Q: What does GGA-PBE give for C2 Hf1 Nb1 (space group P4/mmm, no. 123) (+4.5% equibiaxial strain in (001))?
A: The cell volume per atom is 12.6 Å³ per atom.

Task: estimate the GGA-PBEsol result for ZrHfCN (space group R3m).
Answer: ΔEf -1.53 eV per atom

Q: What does PET-MAD-S 1.6+D3(BJ) (machine-learned potential) give for Al1 In1 Sb2 (space group P-4m2, no. 115) (+2.4% [001] uniaxial strain, lateral dimensions fixed)?
A: The softest optical mode frequency at q = 0 (negative if unstable) is 49.71 cm^-1.

When unstrained Si (Fd-3m) is measured, the volume is 20.02 Å³/atom (diffraction).
Q: What does LDA give for hexagonal diamond silicon (-0.5% equibiaxial strain in (10-10))?
A: The cell volume per atom is 19.4 Å³ per atom.